Computed values

* Ag3Cu3In2 (Pmm2): PET-OMat-S (machine-learned potential) (remark: doubtful: it relaxed to a cell whose proportions differ from the given one's by over 8%) cell volume per atom 18 Å³ per atom
* Pd (Fm-3m), (111) surface, 4.5 Å film: GGA-PBE work function 5.2 eV; vs observed: work function 5.55 eV ((111) face)
* GaAl4As5 (Cm), (010) surface, 8.0 Å film: PBEsol+D3(BJ) IP 5.3 eV
* Pb$_2$W (P6$_2$22), (11-20) surface plane, 10.2 Å film: GGA-PBE density of states within about 0.2 eV of the Fermi energy 0.746 states/eV per atom
* Ir$_3$V (I4/mmm), neutral iridium-on-vanadium antisite defect (Ir$_{\mathrm{V}}$), 32-atom cell: GGA-PBE density of states within about 0.4 eV of the Fermi energy 0.842 states/eV per atom
* MgO$_4$Zn$_3$ (Pm): LAK theoretical energy gap 2.0 eV; vs observed: Mg0.25Zn0.75O (alloy, wurtzite, P63mc): band gap 3.8 eV (film, 300 K, optical absorption)
* tungsten (W) (Im-3m), (111) surface plane, 10.9 Å film: GGA-PBE (remark: doubtful: it includes the strain energy of another functional's geometry) surface energy σ 3.6 J/m²; vs observed: W (Im-3m): mean surface energy 2.9 J/m² (crystal-vapor)
* CNNbTi (R3m), neutral niobium vacancy (V$_{\mathrm{Nb}}$), 28-atom cell: r2SCAN+rVV10 density of states within about 0.4 eV of the Fermi energy 0.272 states/eV per atom
* Sn2Ge3SeTe4 (Cm), (010) surface, 4.2 Å film: GGA-PBEsol surface energy σ 0.3 J/m²
* GeSc2Te4 (I-4m2), Al substituting for Ge, 1 in 5: r²SCAN substitution energy -0.2 eV
* AsNa$_6$PS$_8$ (P-4): PBE+D3 hole effective mass (harmonic mean over directions) 0.991 m₀
* As$_5$Ga$_2$In$_3$ (Cm), germanium substituting for indium (Ge$_{\mathrm{In}}$) (site 3 of 3), 1 in 9: r2SCAN+D3(BJ) (remark: doubtful) substitution energy 1.1 eV
* Al$_2$AsInP$_2$ (P3m1): GGA-PBE hole effective mass (harmonic mean over directions) 0.230 m₀
* FeHf$_2$Sc$_3$Te$_2$Zr (Amm2): GGA-PBEsol density of states within about 0.4 eV of the Fermi energy 0.986 states/eV per atom, spin polarisation in the vicinity of the Fermi level -0.68 %
* STe$_3$TiW, 2D sheet: revPBE (remark: doubtful) work function 4.7 eV
* Cd$_2$HgS$_3$ (P3m1), neutral cadmium vacancy (V$_{\mathrm{Cd}}$) (site 1 of 4), 36-atom cell: GGA-PBE (remark: doubtful) total spin magnetic moment of the cell 0.475 Bohr magnetons, maximum local spin moment 0.136 Bohr magnetons
* Al$_2$InP$_3$ (P3m1), (11-20) surface plane, 4.0 Å film: GGA-PBE surface energy σ 0.6 J/m²
* AuSi$_3$Sr (I4mm), indium substituting for gold (In$_{\mathrm{Au}}$), 1 in 5: GGA-PBEsol substitution energy 1.7 eV
* Ta2Nb4C3 (C2/m), neutral Ta-on-Nb antisite (site 1 of 2), 27-atom cell, from the pure elements: r²SCAN (remark: doubtful: it includes the strain energy of another functional's geometry) defect formation energy -0.3 eV
* AgC$_2$ZnZr (I-4m2), (100) surface plane, 6.1 Å film: r2SCAN+D3(BJ)-ATM surface energy σ 1.0 J/m²
* B1 potassium chloride, (001) surface plane, 6.2 Å film: WC (remark: doubtful: it includes the strain energy of another functional's geometry) surface energy σ 0.1 J/m²; vs observed: surface energy 0.11 J/m² (single crystal, (001) face, 298 K, in air, cleavage)
* CaCd$_2$P$_2$ (P-3m1), (11-20) surface plane, 6.5 Å film: r²SCAN IP 4.6 eV
* Hf$_3$SSe$_5$ (P31m): rev-vdW-DF2 cell volume per atom 25 Å³ per atom
* TaNbC2 (C2/m), (100) surface, 9.0 Å film: GGA-PBE mean NN distance 2.139 Å, slab thickness d between the centres of the outermost atoms 6.814 Å, smallest interatomic separation 2.046 Å
* Ba$_2$Bi$_2$O$_2$Se$_3$ (C2/m), (010) surface plane, 8.3 Å film: GGA-PBE IP 4.2 eV
* ScSi$_2$V (Pmn2$_1$): PET-OMAD-S (machine-learned potential) K$_0$ 134 GPa
* Co$_2$Cu$_2$Ni$_3$ (R3m), (11-20) surface plane, 6.2 Å film: PET-OMat-S (machine-learned potential) surface energy σ 2.2 J/m²
* GePt$_8$Si$_3$ (Pm): LDA theoretical energy gap 0.0 eV
* BrCa$_2$Cl$_3$ (P-6m2), (11-20) surface plane, 9.4 Å film: PBE0@PBE theoretical direct gap E$_g$,dir 6.101 eV
* hcp gold (P6$_3$/mmc), (0001) surface plane, 17.1 Å film: GGA-PBE density of states within about 0.2 eV of the Fermi energy 0.323 states/eV per atom
* TiNbSi4 (F222), Zr substituting for Nb, 1 in 6: GGA-PBEsol density of states within about 0.4 eV of the Fermi energy 0.270 states/eV per atom
* C$_3$Ge$_2$Si$_5$ (P3m1), neutral silicon-on-carbon antisite defect (Si$_{\mathrm{C}}$) (site 2 of 3), 30-atom cell, from the pure elements: GGA-PBE defect formation energy 1.1 eV